When YPtSn (P4/nmm) is calculated with DFT (r2SCAN), the theoretical bandgap is 0.00 eV.
We ran hybrid DFT (HSE06) on Ag5Cl7 (P-1) and found that its theoretical bandgap is 0.50 eV.
In experiments on Cs2TeI6 (Fm-3m), the optical gap is 1.52 eV (optical). When Cs2TeI6 (Fm-3m) is calculated with hybrid DFT (HSE06), the theoretical bandgap is 1.92 eV.
When tetragonal CrGeO4 (I41md) is calculated with DFT (r2SCAN), the theoretical bandgap is 0.00 eV.